Computed values

Within r2SCAN and r2SCAN+rVV10, beta-gallium(II) sulfide is found to have a static k value of 8.0. In experiments on GaS (P63/mmc), the static permittivity is 8.63 (average over crystal directions).
Al1 Cu2 In1 S2 Se2 (P1) was studied in r²SCAN, where its lattice vibrational free energy at 50 K equals 35 meV atom⁻¹, its lattice vibrational free energy at 100 K equals 30 meV atom⁻¹, its lattice vibrational free energy at 200 K equals 11 meV atom⁻¹, its lattice vibrational free energy at 298 K equals -19 meV atom⁻¹, its lattice vibrational free energy at 600 K equals -151 meV atom⁻¹ and its lattice vibrational free energy at 1000 K equals -386 meV atom⁻¹.
Within r2SCAN + SOC, conduction electrons in B3 H4 Na3 O8 (Cc) is found to have a maximum S²σ/τ at 300 K of 3.1 ×10¹⁰ W/(m K² s), a maximum S²σ/τ at 600 K of 8.6 ×10¹⁰ W/(m K² s) and a maximum S²σ/τ at 900 K of 16 ×10¹⁰ W/(m K² s).
Within r2SCAN + SOC, RuPSe (P21/c) (remark: The undoped crystal's own electrons and holes change the coefficient by 10 μV/K or more up to 10¹⁹ per cm³ at 600 K and up to 10²⁰ at 900 K, and the second set's often at heavier doping and lower temperature too. Those values hang on the gap, and on giving electrons and holes the same relaxation time. r2SCAN usually makes a gap too narrow. HSE06 gives these bands a gap of 0.81 eV) is found to have a Seebeck coefficient at zero doping and T = 300 K of 198 μV/K, a Seebeck coefficient at zero doping and T = 600 K of 111 μV/K and a Seebeck coefficient at zero doping and T = 900 K of 83 μV/K.
O6 Se1 Sr1 V1 (P$\bar{3}$1c) (temperature: 300 K) was studied in r²SCAN, where its lattice thermal conductivity equals 4.4 W/m-K, its lattice thermal conductivity κ$_{l}$ in the absence of isotopic disorder equals 4.5 W/m-K, its phonon thermal conductivity for a grain size of 100 nm equals 3.4 W/m-K, its lattice thermal diffusivity equals 1.9 mm²/s, its C$_{V}$ equals 2.39 MJ/(m³ K) and its anharmonic phonon line width in % of frequency (heat-capacity-weighted average) equals 3.5.
Conduction electrons in Ba$_{2}$MgSi$_{2}$O$_{7}$ (barium magnesium disilicate) (C2/c) was studied in HSE06 + SOC, where its 600 K Seebeck coefficient when doped to 1e+18 carriers per cubic centimeter equals -480 μV/K, its 600 K Seebeck coefficient when doped to 1e+19 carriers per cubic centimeter equals -285 μV/K and its 600 K Seebeck coefficient when doped to 1e+20 carriers per cubic centimeter equals -115 μV/K.
Within r2SCAN+U+rVV10, Br6 Hf1 V1 (P$\bar{3}$1m) is found to have an average second-order on-site IFC of Hf atoms of 201 N/m, an average second-order on-site IFC of V atoms of 135 N/m and an average second-order on-site IFC of Br atoms of 83 N/m.
Conduction electrons in Al1 B1 O4 Sr1 (Pccn) was studied in r2SCAN + SOC, where its 600 K Seebeck coefficient when doped to 1e+18 carriers per cubic centimeter equals -498 μV/K, its 600 K Seebeck coefficient when doped to 1e+19 carriers per cubic centimeter equals -303 μV/K and its 600 K Seebeck coefficient when doped to 1e+20 carriers per cubic centimeter equals -128 μV/K.
Within r²SCAN, W$_{2}$B (ditungsten boride) (I4/mcm) is found to have a formation energy from the elements of -0.27 eV per atom. Measurements on it find a formation enthalpy of -66.9 kJ/mol (tetragonal, 298 K).
SO$_{3}$ (sulphur trioxide) (P2$_{1}$/c) was studied in r2SCAN+rVV10 and r2SCAN, where its position of the strongest infrared absorption band equals 322 cm-1, its maximum IR mode intensity equals 549 km/mol, its total integrated IR intensity equals 2008 km/mol and its highest polar LO phonon frequency equals 1532 cm-1.
Within r2SCAN + SOC, electrons in Ca5ZnO6 (C2/m) is found to have a maximum S²σ/τ at 300 K of 4.3 ×10¹⁰ W/(m K² s), a maximum S²σ/τ at 600 K of 16 ×10¹⁰ W/(m K² s) and a maximum S²σ/τ at 900 K of 33 ×10¹⁰ W/(m K² s).
Within r²SCAN, Cu2 Ga2 S1 Se3 (C2) (remark: signs depend on the cell's orientation) is found to have a piezoelectric coefficient d$_{14}$ of -0.7 pC/N, a piezoelectric coefficient d$_{16}$ of 0.1 pC/N, a piezoelectric coefficient d$_{21}$ of 0.2 pC/N, a piezoelectric coefficient d$_{22}$ of 0.1 pC/N, a piezoelectric coefficient d$_{23}$ of 0.5 pC/N and a piezoelectric coefficient d$_{25}$ of -0.7 pC/N.
Within HSE06, Ge2 La6 Ru1 S14 (P3) is found to have an electronic contribution to the dielectric constant of 6.35, a refraction index of 2.52, a Δn of 0.036, a below-gap reflectance of 0.186 and an electronic polarizability of 82.6 Å³ per formula unit.
Within r²SCAN, Lu1 O12 Y7 (I2$_{1}$2$_{1}$2$_{1}$) (temperature: 600 K) is found to have a lattice thermal conductivity κ$_{L}$ in the a direction of 5.1 W/m-K, a phonon thermal conductivity along b of 5.1 W/m-K and a lattice thermal conductivity κ$_{l}$ in the c direction of 5.0 W/m-K.
Within r²SCAN, Mg1 S2 Zn1 (P$\bar{4}$m2) (remark: signs depend on the cell's orientation) is found to have an ionic Pockels tensor component r$_{13}$^ion of 0.15 pm/V and an ionic Pockels tensor component r$_{51}$^ion of -0.11 pm/V.
Within r²SCAN, RbPt2S3 (R-3m) (at 600 K) is found to have a lattice thermal conductivity of 1.3 W/m-K, a lattice thermal conductivity κ$_{l}$ in the absence of isotopic disorder of 1.3 W/m-K, a phonon thermal conductivity for a grain size of 100 nm of 1.1 W/m-K, a lattice thermal diffusivity of 0.76 mm²/s, a C$_{V}$ of 1.65 MJ/(m³ K) and an anharmonic phonon line width in % of frequency (heat-capacity-weighted average) of 3.0.